Calculations on MnFeGe (P-3m1) with DFT (r2SCAN) yield a bulk modulus of 96 GPa. With HSEsol, we obtain for Ca2CdIn(OH)S4 (P-3m1) a calculated least direct gap of 2.89 eV, a calculated band gap with spin-orbit coupling of 2.84 eV, a density of 3.94 g/cm³ and an energy above competing phases of 79 meV/atom. Calculations on lead sulfide (P21/c) with a learned potential, on slabs that it relaxed and DFT didn't yield a mean surface energy of the equilibrium shape, from slabs that a learned potential relaxed and DFT didn't of 0.33 J/m², a share of the equilibrium shape on its main form of face, from slabs that a learned potential relaxed and DFT didn't of 44 %, a flatness of the equilibrium shape, from slabs that a learned potential relaxed and DFT didn't of 1.76, an elongation of the equilibrium shape, from slabs that a learned potential relaxed and DFT didn't of 1.03 and a sphericity of the equilibrium shape, from slabs that a learned potential relaxed and DFT didn't of 0.87. With DFT (r2SCAN), we obtain for RbKLi2Mn4As4 (P4/nmm) a net magnetic moment of 0.00 μB/atom. Calculations on FeTi2O5 (Cmcm) with r2SCAN+U yield a shear modulus of 66 GPa and a Young's modulus of 177 GPa. With DFT (r2SCAN), we obtain for CeYSb2 (R-3m) (remark: the magnetic order is undecided) a net magnetic moment of 0.00 μB/atom. Calculations on NaSr2NiCl3 (P4/mmm) with hybrid DFT (HSE06) yield a calculated band gap of 1.80 eV. With r2SCANh, we obtain for Cu2ZnSiSe2S2 (P-4c2) a formation energy of -0.63 eV/atom. Calculations on Li2CdGeSe4 (Pmn21) with evGW0 yield a calculated band gap of 3.25 eV. Experiment gives Li2CdGeSe4 (orthorhombic) a band gap of 2.5 eV. With DFT (r2SCAN), we obtain for SrAg2SiTe4 (I-42m) a volume of 31.1 Å³/atom. Calculations on Sb at the Te position (SbTe) in CuGaSiTe4 (I-4) with the study of a defect (r2SCAN, against HSE06's band edges) yield a dopant's formation energy in mid-gap of 1.42 eV. With the study of adsorption in HSE06 (starting from r2SCAN's structures), we obtain for scandium(III) telluride (010) (C2/m) an adsorption energy of CO by HSE06 of -0.55 eV. With hybrid DFT (HSE06), we obtain for ThZr2O6 (C2/m) an electronic permittivity of 3.92, a lowest optical vibration at Γ of 101 cm⁻¹ and a highest vibration at Γ, with the longitudinal shift of 750 cm⁻¹. With r2SCAN+rVV10, we obtain for the (011) surface of InGaI4 (Pnna) a surface energy of 0.15 J/m2. Calculations on Be3GePN5 (Pna21) with DFT (r2SCAN) yield a shear modulus of 175 GPa and a Young's modulus of 415 GPa. With DFT (r2SCAN), we obtain for Nd4O5Se (P-3m1) a formation energy of -3.45 eV/atom. With DFT (r2SCAN), we obtain for CaLa4CeNb6O24 (P-1) a density of 5.69 g/cm³, an energy above competing phases of 12 meV/atom and a cohesive energy of 6.93 eV/atom. Calculations on tantalum pentoxide (Fm-3m) with hybrid DFT (HSE06) yield a volume of 16.0 Å³/atom. In experiments on Ta2O5 (Pmmm), the volume is 12.73 Å³/atom (diffraction). With DFT (r2SCAN), we obtain for BaPbScTaO6 (01-12) (R3m) a surface energy of 1.05 J/m2. With hybrid DFT (HSE06), we obtain for Ca2Si5N8 (Cc) a calculated band gap of 4.67 eV. In experiments on Ca2Si5N8 (Cc), the optical gap is 4.44 eV (monoclinic). Calculations on MnFe2Ni (111) (P4/mmm) with DFT (r2SCAN) yield a work function of 4.62 eV. With r2SCAN+rVV10, we obtain for Cs2InAlF6 (110) (Fm-3m) a surface energy of 0.38 J/m2. Calculations on a dilute Cu solute in Zr4TiN (C2/m) with DFT (r2SCAN) yield a heat of solution of Cu of 1.43 eV, a heat of solution of Cu at saturation of 2.02 eV, a change of volume by one atom of Cu of -8.8 Å³ and an excess of the heat at saturation over that from the element of 0.59 eV. With DFT (r2SCAN), we obtain for a neutral Te-site vacancy (VTe) in AgMgZnAlTe4 (I-4) a change of the net moment by a vacancy of 0.00 μB. With RPBE, we obtain for the (001) surface of NiPt2Ag2 (I4/mmm) (slab: large) an adsorption energy of O by RPBE of 2.27 eV, an adsorption energy of OOH by RPBE of 4.04 eV and an adsorption energy of O less that of OOH by RPBE of -1.77 eV. Calculations on BaSr2In4Se5 (P-3m1) with r2SCAN+rVV10 yield a density of 5.36 g/cm³ and a cohesive energy of 3.88 eV/atom. With DFT (r2SCAN), we obtain for ThMgAl44Si14 (P4/m) a volume of 15.9 Å³/atom. With r2SCAN+rVV10, we obtain for AlSiTe3 (P-31m) a density of 4.99 g/cm³, an energy above competing phases of -15 meV/atom and a cohesive energy of 3.54 eV/atom. Calculations on NiTc2O8 (P213) with r2SCAN+U yield a capacity on filling it with Li of 17 mAh/g. With r2SCAN+rVV10, we obtain for antimony telluride (Pnma) a formation energy of -0.10 eV/atom. In experiments on Sb2Te3 (rhombohedral, R-3m), the formation enthalpy is -56.5 kJ/mol (298 K). Calculations on NaTa6Ga2C5 (P3m1) with DFT (r2SCAN) yield a density of 11.44 g/cm³, an energy above competing phases of 83 meV/atom, a cohesive energy of 7.14 eV/atom and a states at Fermi level of 0.34 per eV per atom. Calculations on Li2MgSiTe4 (I-4) with r2SCAN+rVV10 yield a net magnetic moment of 0.00 μB/atom.